Computed values

Compound; Symmetry; Case; Method; Remark; Result; measured
dehydroxylated pyrophyllite (Al2Si4O11); P-1; +1.5% uniaxial strain along [010]; rVV10; -; lowest zone-centre optic mode frequency (negative when imaginary) 86.42 1/cm; -
KTlPb2Cl6; R3; +3% biaxial strain in the (10-10) plane; DFT-PBEsol; -; static relative permittivity 19.5; -
beta1-trinickel silicide; -; -; DFT-PBEsol; -; enthalpy of formation -0.52 eV/atom; formation enthalpy = -149.1 kJ/mol (298 K)
rhombohedral Zn₂In₃AlO₈ (zinc indium aluminum oxide); R3̄m; -; hybrid DFT (HSE06); -; computed Eg 3.34 eV; -
Hf3Rh6ZnGa2; Immm; -; vdW-DF-C09; doubtful: it includes the strain energy of another functional's geometry; ΔH_mix relative to HfRh₂Zn (Fm3̄m) and HfRh₂Ga (Fm3̄m) -2.467 meV atom⁻¹; -
InGa5P6; P31m; -; DFT (r2SCAN); -; volume 21.1 Å³ per atom; -
tetragonal Cu₂GaScTe₄ (copper gallium scandium telluride); I4̄; -; evGW@r2SCAN; -; computed Eg 1.56 eV; -
PdIn2; R-3m; -; hybrid DFT (HSE06); -; volume 20.9 Å³ per atom; -
hexagonal intermetallic CaBi; P6₃/mmc; biaxially strained by -1.6% in the (0001) plane; DFT (r2SCAN); -; computed Eg 0.00 eV; -
Sc2B; R-3m; on the lattice of Y2B; PET-OMat-S (machine-learned potential); "doubtful: it relaxed to a cell whose proportions differ from the given one's by over 8%; without LO-TO splitting"; top zone-centre optical mode 384 1/cm; -
tetragonal intermetallic BaPdGa₃; I4mm; -; AM05; doubtful: it includes the strain energy of another functional's geometry; enthalpy of formation -0.56 eV/atom; -
Ge2SnS2Se; P3m1; -; DFT-PBEsol; -; "ρ 5.211 g cm⁻³; average nearest-neighbor distance 2.665 Å; cell length a 3.900 Å; cell parameter along the c axis 9.847 Å; average of the 6 shortest interatomic distances from the Ge site 2.736 Å"; -
orthorhombic KNaCa₂F₂Br₄; Amm2; -; SevenNet-0 (machine-learned potential); -; volume 28.5 Å³ per atom; -
tetragonal intermetallic SrZrPt₂; P4/mmm; -; hybrid DFT (HSE06); -; "C33 161.0 GPa; C44 28.19 GPa; Voigt-Reuss-Hill Poisson ratio ν_VRH 0.310; polycrystalline longitudinal sound velocity 3.665 km s⁻¹; aggregate shear-wave velocity VS 1.922 km s⁻¹; Debye temperature from elastic constants 229.0 K"; -
rhombohedral NaAlSn₂O₆ (sodium aluminum tin oxide); R3; -; hybrid DFT (HSE06); -; maximum zone-centre vibrational frequency of the computational cell 762.7 1/cm; -
hexagonal CaCuP (calcium copper phosphide); P6₃/mmc; -; HISS; doubtful; computed Eg 0.95 eV; CaCuP (hexagonal, planar Cu-P sheets, P63/mmc): optical gap = 2.5 eV (film, optical transmission and reflection)
tetragonal intermetallic Ag₂RhCu; P4mm; -; DFT (r2SCAN); -; volume 14.9 Å³ per atom; -
rhombohedral AgLiSn₂Br₆ (silver lithium tin bromide); R3; -; PET-OMat-S (machine-learned potential); without LO-TO splitting; top zone-centre optical mode 190 1/cm; -
monoclinic TiZrSnS₂Se₄; Cm; -; HSE06+D3(BJ); doubtful: it includes the strain energy of another functional's geometry; enthalpy of formation -1.11 eV/atom; -
delafossite ScCuO₂; R3̄m; biaxially strained by +1.5% in the (112̄0) plane; rigid-ion Morse (force field); -; lowest zone-centre optic mode frequency (negative when imaginary) 37.70 1/cm; -
orthorhombic intermetallic WRuCu₂; Cmcm; -; DFT (r2SCAN); -; volume 13.2 Å³ per atom; -
orthorhombic Ti₃HfC₃N; Amm2; -; DFT (r2SCAN); -; N(E) within ~0.2 eV of EF 0.213 states/eV per atom; -
rhombohedral intermetallic Sc₂MoGa₃; R3̄m; -; hybrid DFT (HSE06); -; volume 17.6 Å³ per atom; -
orthorhombic RhGaS (rhodium gallium sulfide); Pmn2₁; uniaxially strained by -2% along [010]; DFT (r2SCAN); -; lowest zone-centre optic mode frequency (negative when imaginary) 88.05 1/cm; -